DFT results

- monoclinic AlNbO4 (space group C2/m): DFT-r2SCAN computed bandgap energy 4.0 eV
- SrTaAsO6 (space group P312): DFT-PBE cell volume per atom 14 Å^3/atom
- V2Au6AlC (space group P2/m): DFT-r2SCAN theoretical density 14.37 g/cc, ΔE vs. competing phases 38 meV/atom, cohesive energy Ec 4.36 eV per atom, DOS at EF 0.42 per eV per atom
- CaAl2GeO6 (space group C2): DFT-r2SCAN total magnetic moment per atom 0.0 μB/atom
- Cs2Ge2O3 (space group I213): r2SCAN+rVV10 heat of formation -1.6 eV per atom
- SrTiTeO6 (space group P312): r2SCAN+rVV10 theoretical density 4.82 g/cc, ΔE vs. competing phases -38 meV/atom, cohesive energy Ec 5.45 eV per atom
- hydrogen in copper with 100 ppm of calcium at 155°C: PBE with harmonic transition-state theory and trapping log10(D_app [m²/s]) -10.58
- BaTm2O4 (space group Pnma): DFT-r2SCAN heat of formation -3.7 eV per atom
- K2Ca(CO3)2 (space group R-3m), (0001) slab: HSE06, with the vacuum from r2SCAN+rVV10 HSE06 ionization potential 5.10 eV, EA (HSE06, most stable surface) -1.31 eV
- ZrO2: monoclinic ZrO2 with 1 H added, in charge state +1, structure a56bd7: our DFT code (PBEsol) ΔE vs. initial structure -0.62 eV
- CsBa2PtAg4 (space group R-3m), (0001) slab: DFT-r2SCAN WF 1.1 eV
- Cd(HF)(AsF6)2 (space group P21/c): DFT-r2SCAN cell volume per atom 13 Å^3/atom [lab value: volume = 13.16 Å³/atom (200 K, diffraction)]
- Y2GeI2 (space group R-3m): r2SCAN+rVV10 sliding barrier ΔE_slide 1.26 meV Å⁻²
- NdCuOSe (space group P4/nmm), (102) surface: DFT-r2SCAN surface formation energy 0.7 J m-2
- OsB (space group P63/mmc): DFT-PBE theoretical density 15.93 g/cc, ΔE vs. competing phases 329 meV/atom, cohesive energy Ec 7.23 eV per atom, DOS at EF 0.54 per eV per atom
- CdGeI (space group P-3m1), (0001) slab: r2SCAN+D4 E_vac − E_VBM 5.0 eV
- Sc (space group Fm-3m): DFT-PBE heat of formation 0.0 eV per atom
- crystal of GaAs grown at anion share 0.5 and a temperature of 675 °C, with zinc doping of 10^18.1 per cm³: HSE (33% exact exchange) defect energies in mass action (remark: an upper limit) common logarithm of the compensating charge per cubic centimetre 12
- RbGaH2 (space group Pnma): DFT-r2SCAN heat of formation -0.3 eV per atom
- LaSiI (space group P-3m1): vdW-DF3-opt2 heat of formation -1.1 eV per atom
- magnesium-doped CuScO2 with a dopant concentration of 10^20.3 cm⁻³, grown at 650 °C with anion and copper shares of 0 and 1 respectively: VASP (PBEsol with hybrid band edges) (remark: in holes, at the solubility limit) log₁₀(doping limit/cm⁻³) 18.05
- BN: monolayer hexagonal BN with 2 B and 2 O added, and 1 N removed, structure 6a1f10: our DFT code (PBEsol) ΔE vs. initial structure -0.34 eV
- TmNi4In (space group F-43m): DFT-r2SCAN (remark: 4f moments left out) total magnetic moment per atom 0.0 μB/atom
- PrPdCu4 (space group F-43m): DFT-r2SCAN (remark: 4f levels left out) computed bandgap energy 0.0 eV
- ZnAl2S4 (space group Fd-3m): DFT-r2SCAN cell volume per atom 18 Å^3/atom [lab value: volume = 17.88 Å³/atom (diffraction)]
- Na3SbO3 (space group I-43m): DFT-r2SCAN cell volume per atom 15 Å^3/atom
- LaYIr2 (space group Pmmn): DFT-PBE cell volume per atom 23 Å^3/atom
- Si: the Si(001) surface with 3 N and 2 O added, structure 121ef4: our DFT code (PBEsol) ΔE vs. initial structure -0.13 eV
- CsTaNbS4 (space group P21/m): DFT-r2SCAN cell volume per atom 25 Å^3/atom
- ScSeCl (space group Pmmn): DFT-HSE06 computed smallest direct band-gap energy Eg,dir 2.36 eV
- LaCuSi (space group I41md): DFT-r2SCAN theoretical density 5.98 g/cc, ΔE vs. competing phases 23 meV/atom, cohesive energy Ec 4.81 eV per atom, DOS at EF 0.66 per eV per atom
- SnSe, doped with 10^18.85 cm⁻³ Na, grown at 440 °C with anion share 1: VASP (PBEsol with hybrid band edges) (remark: in holes, at the solubility limit) log₁₀(doping limit/cm⁻³) 19.90